Computed values

Within r2SCAN meta-GGA, Ca₂AgGe₂ (C2/m) is found to have a net magnetic moment μ of 0.00 μB/atom. Within r2SCAN+D4, NbSe₃ (P2₁/m) is found to have an atomic volume of 22.0 A^3/atom. Experiment gives it a volume of 21.24 Å³/atom (diffraction). Bi2Ge2S5 (P-3m1) (start: HSE06) was studied in G0W0 from HSE06 with spin-orbit coupling, where its calculated electronic band gap equals 0.82 eV. The (114) surface plane of Ta₃Fe₃AlSi₅ (Immm) was studied in r2SCAN meta-GGA, where its γ_surf equals 2.42 J/m². Ca₂WO₅ (Pnma) was studied in HSE06 hybrid DFT, where its calculated electronic band gap equals 4.22 eV. The (301) surface of CsRb7Na16Sb8Se32 (I-42m) was studied in r2SCAN meta-GGA (remark: perhaps lowered by a distortion), where its γ_surf equals 0.30 J/m². Within r2SCAN meta-GGA, Ra₂Mg(PO₄)₂ (P2₁/c) is found to have an atomic volume of 15.4 A^3/atom. Cs4BaI6 (R-3c) was studied in G0W0 from r2SCAN, before the exciton, where its calculated QP gap Eg (G₀W₀, no e–h interaction) equals 6.34 eV. Within r2SCAN meta-GGA, a neutral bismuth-site vacancy (VBi) in SrBi₂O₆ (P3̄1m) is found to have a net moment change per monovacancy (ΔM_vac) of 1 μB. The (202̄1) surface plane of WC-type HfS was studied in r2SCAN+rVV10, where its γ_surf equals 2.14 J/m². Within HSE06 hybrid DFT, Ba₁₂CuRu₃O₂₈ (P1) is found to have a calculated electronic band gap of 0.44 eV. BeCdSn2As4 (I-42m) was studied in r2SCAN+rVV10, where its elongation of the crystal's equilibrium form equals 1, its flatness of the minimum-surface-energy crystal shape equals 1.07, its proportion of the equilibrium particle surface occupied by the dominant facet type equals 47 %, its average surface energy of the equilibrium crystal shape equals 0.844 J/m², its formation energy E_f of 5 nm NPs equals -0.045 eV atom⁻¹ and its sphericity of the Wulff shape equals 0.96.